[r2SCAN+D3(BJ)] Ta2Mo2C3 (tantalum molybdenum carbide) (C2/m, No. 12), (010) surface, film thickness 7.7 Å: WF = 3.95 eV
[r2SCAN] K2CuBrCl6 (I4/mmm, No. 139) (remark: doubtful): hole effective mass (harmonic mean over directions) = 0.483 m_0
[PBEsol+DMFT] Sc-Ni-Ga compound Sc6NiGa5 (Cmmm, No. 65), (010) surface, film thickness 6.9 Å: maximum PM-phase persistent d-shell moment = 0.187 μ_B, largest instantaneous d-electron local moment = 1.028 μ_B, quasiparticle mass enhancement 1/Z = 1.091
[PBEsol] Y2CS (P6_3/mmc, No. 194): modulus of rigidity (Hill average) = 76.70 GPa, VRH Young's modulus = 187.4 GPa, single-crystal elastic constant C11 = 210.9 GPa, single-crystal elastic constant C12 = 64.63 GPa, single-crystal elastic constant C13 = 56.28 GPa, single-crystal elastic constant C33 = 233.8 GPa
[PBEsol] Mg-Hf-Pd compound MgHfPd2 (P6_3/mmc, No. 194), Au(Pd) center, 1 of 16 replaced: substitutional energy = 0.19 eV
[PBEsol] HfTiNbN3 (P3m1), S substituting for N (next to 3 Hf and 3 Nb), 1 in 27 (remark: doubtful: the result may have an error that comes from the set-up or the analysis): N(E) within ~0.4 eV of EF = 0.403 states/eV per atom
[PBEsol] Sc-Ru-In compound ScRuIn (P-62m, No. 189), (10-10) surface, film thickness 17.5 Å: N(E) within ~0.2 eV of EF = 0.692 states/eV per atom
[r2SCAN+rVV10] Cu2SnTe3 (copper tin telluride) (Cm, No. 8), Si(Sn) center, 1 of 5 replaced: N(E) within ~0.4 eV of EF = 0.152 states/eV per atom
[HISS] Nb-Rh-Cu-In compound NbRhCuIn (F-43m, No. 216) (remark: doubtful: the gap is so narrow that the bands may be inverted): CBM effective mass = 0.59 m_0
[HSE06] Ca-Mg-Pd compound CaMg4Pd2 (P4_2/mnm, No. 136), (001) surface, film thickness 6.6 Å: WF = 3.65 eV
[HISS] Cs2BaI4 (cesium barium iodide) (C2/m, No. 12), (010) surface, film thickness 5.1 Å: computed minimum vertical band gap = 5.264 eV
[PBEsol] KLi2As (potassium lithium arsenide) (Pmmn, No. 59), (010) surface, film thickness 9.9 Å: electron affinity χ = 2.10 eV
[PBEsol+DMFT] CoSeBr (C2/m, No. 12), 2D sheet, number of layers: 1: maximum PM-phase persistent d-shell moment = 0.000 μ_B, largest instantaneous d-electron local moment = 1.327 μ_B
[MACE-MPA-0 (machine-learned potential)] ordered Ta0.5Nb0.5WSe4 (P3m1, No. 156), In(W) center (site 2 of 2), 1 of 8 replaced (remark: doubtful: it includes the strain energy of another functional's geometry): substitutional energy = 2.68 eV
[HSE03] ordered Hg0.75Cd0.25Se0.25S0.25Te0.5 (Pm, No. 6): computed VBM–CBM gap = 0.00 eV
[PBEsol] Zr-Ru compound ZrRu (Cmcm, No. 63): average volume per atom = 17.2 Å³ per atom [measured: ZrRu (Pm-3m): volume 17.16 Å³/atom (diffraction)]